Simulation summary

We ran r²SCAN on Ga substituting for Si (site 2 of 4) in Si6C5Ge (Pmm2) (16.7% Ga) and found that its unit-cell parameter a is 3.133 Å, its lattice constant b is 9.782 Å, its length of lattice vector c is 4.660 Å, its doped-site bond distance d<sub>avg</sub>, averaged over the 3 nearest neighbours is 1.993 Å and its change in average atomic volume is 2.334 %. When Zr replacing Sc (ZrSc) (site 3 of 5) in Sc<sub>7</sub>InN<sub>8</sub> (#10) (doped with 7.14% zirconium) is calculated with PBE, the unit-cell parameter a is 5.559 Å, the lattice constant b is 3.211 Å, the length of lattice vector c is 10.64 Å, the doped-site bond distance d<sub>avg</sub>, averaged over the 6 nearest neighbours is 2.254 Å and the change in average atomic volume is 0.237 %. We ran PBEsol on Li replacing Cu (LiCu) (next to 9 Cu and 3 Ni) in NiAgCu<sub>2</sub> (#11) (doped with 25% lithium) and found that its unit-cell parameter a is 4.568 Å, its lattice constant b is 2.633 Å, its length of lattice vector c is 8.544 Å, its doped-site bond distance d<sub>avg</sub>, averaged over the 12 nearest neighbours is 2.573 Å and its change in average atomic volume is 1.066 %. When Ga replacing Mg (GaMg) in ilmenite MgSnO<sub>3</sub> (sublattice concentration 1/8) is calculated with PBEsol, the unit-cell parameter a is 5.298 Å, the length of lattice vector c is 14.07 Å, the doped-site bond distance d<sub>avg</sub>, averaged over the 6 nearest neighbours is 2.058 Å and the change in average atomic volume is 0.538 %. When Sr<sub>2</sub>AsH (#123) is calculated with PBEsol, the unit-cell parameter a is 5.026 Å, the length of lattice vector c is 4.044 Å, the mass density is 4.082 g cm⁻³, the mean nearest-neighbour distance is 2.691 Å and the average nearest-neighbor distance around Sr (CN = 2) is 2.513 Å. We ran PBE on Ge replacing Al (GeAl) (site 2 of 4) in GaAl<sub>2</sub>P<sub>3</sub> (#1) (sublattice concentration 1/8) and found that its unit-cell parameter a is 3.904 Å, its lattice constant b is 6.388 Å, its length of lattice vector c is 10.28 Å, its doped-site bond distance d<sub>avg</sub>, averaged over the 4 nearest neighbours is 2.436 Å and its change in average atomic volume is 0.527 %. We ran PBEsol on CoCuAl (F-43m) and found that its unit-cell parameter a is 5.465 Å. When a (11-20) film of NiAs (about 7 Å thick) is calculated with PBE, the unit-cell parameter a is 5.040 Å, the lattice constant b is 6.334 Å, the mean nearest-neighbour distance is 2.358 Å and the thickness d from the bottommost to the topmost atom is 5.580 Å. We ran PBE on In<sub>2</sub>Sb<sub>2</sub>SeTe<sub>5</sub> (#8) and found that its unit-cell parameter a is 20.84 Å, its lattice constant b is 4.351 Å, its length of lattice vector c is 7.409 Å, its mass density is 5.892 g cm⁻³, its mean nearest-neighbour distance is 2.874 Å and its lattice parameter β (conventional cell) is 93.12 °. When Cd<sub>2</sub>SnSe<sub>3</sub> (#164) is calculated with PBE, the unit-cell parameter a is 4.142 Å and the length of lattice vector c is 10.07 Å. We ran PBEsol on Al substituting for Si in PbSiGe2 (R3m) (1 in 7) and found that its unit-cell parameter a is 4.159 Å, its length of lattice vector c is 20.90 Å, its doped-site bond distance d<sub>avg</sub>, averaged over the 4 nearest neighbours is 2.524 Å and its change in average atomic volume is 0.184 %. We ran PBEsol on HfZr<sub>3</sub>O<sub>8</sub> (#121) and found that its unit-cell parameter a is 5.060 Å, its length of lattice vector c is 10.33 Å, its mass density is 7.284 g cm⁻³, its mean nearest-neighbour distance is 2.068 Å and its average nearest-neighbor distance around Zr (CN = 4) is 2.077 Å. When Pb<sub>2</sub>ZrTiO<sub>6</sub> (#99) is calculated with PBEsol, the unit-cell parameter a is 5.634 Å and the length of lattice vector c is 4.263 Å. When Cd replacing Al (CdAl) in Cu<sub>3</sub>Al (#123) (sublattice concentration 1/8) is calculated with PBE, the unit-cell parameter a is 3.700 Å, the length of lattice vector c is 3.750 Å, the doped-site bond distance d<sub>avg</sub>, averaged over the 12 nearest neighbours is 2.693 Å and the change in average atomic volume is 1.585 %. When Mn<sub>3</sub>Pt (#194) is calculated with PBEsol, the unit-cell parameter a is 5.152 Å, the length of lattice vector c is 3.998 Å, the mass density is 13.01 g cm⁻³, the mean nearest-neighbour distance is 2.402 Å and the shortest interatomic distance d<sub>min</sub> is 2.345 Å. When C15 HfZn2 (Fd-3m) is calculated with PBEsol, the unit-cell parameter a is 7.224 Å. In the lab, it shows a = 7.32 Å (experimental value quoted from Drašner and Blažina). When S replacing Cl (SCl) in B1 AgCl (sublattice concentration 1/16) is calculated with PBE, the unit-cell parameter a is 5.626 Å, the doped-site bond distance d<sub>avg</sub>, averaged over the 6 nearest neighbours is 2.553 Å and the change in average atomic volume is 0.847 %. We ran PBEsol on Ni2AgIn (P-6m2) and found that its unit-cell parameter a is 5.004 Å, its length of lattice vector c is 8.753 Å, its mass density is 8.925 g cm⁻³, its mean nearest-neighbour distance is 2.556 Å and its average nearest-neighbor distance around Ag (CN = 13) is 2.910 Å. When Cr replacing Mo (CrMo) in WMoS<sub>2</sub>Se<sub>2</sub> (#187) (sublattice concentration 1/4) is calculated with PBE+D3(BJ) (remark: doubtful), the unit-cell parameter a is 3.201 Å, the length of lattice vector c is 12.38 Å, the doped-site bond distance d<sub>avg</sub>, averaged over the 6 nearest neighbours is 2.336 Å and the change in average atomic volume is -1.054 %. When CsBi2 (Fd-3m) is calculated with PBEsol, the unit-cell parameter a is 9.618 Å. Measurements on it find a = 9.746 Å (C15). When YIn<sub>3</sub>N<sub>4</sub> (#166) is calculated with PBEsol, the unit-cell parameter a is 3.352 Å, the length of lattice vector c is 32.04 Å, the mass density is 7.822 g cm⁻³, the mean nearest-neighbour distance is 2.349 Å and the average nearest-neighbor distance around In (CN = 6) is 2.347 Å. When Pb substituting for Sn in Cu3Sn (P63/mmc) (25% Pb) is calculated with r²SCAN, the unit-cell parameter a is 5.590 Å, the length of lattice vector c is 4.250 Å, the doped-site bond distance d<sub>avg</sub>, averaged over the 12 nearest neighbours is 2.791 Å and the change in average atomic volume is 2.071 %. When W3Mo2Si10 (Fmmm) is calculated with r²SCAN, the unit-cell parameter a is 4.540 Å, the lattice constant b is 7.810 Å, the length of lattice vector c is 22.69 Å, the mass density is 8.455 g cm⁻³, the mean nearest-neighbour distance is 2.586 Å and the shortest interatomic distance d<sub>min</sub> is 2.573 Å. We ran PBEsol on Ge replacing In (GeIn) in Sc<sub>3</sub>InN<sub>4</sub> (#139) (sublattice concentration 1/4) and found that its unit-cell parameter a is 4.489 Å, its length of lattice vector c is 9.029 Å, its doped-site bond distance d<sub>avg</sub>, averaged over the 6 nearest neighbours is 2.189 Å and its change in average atomic volume is -1.292 %.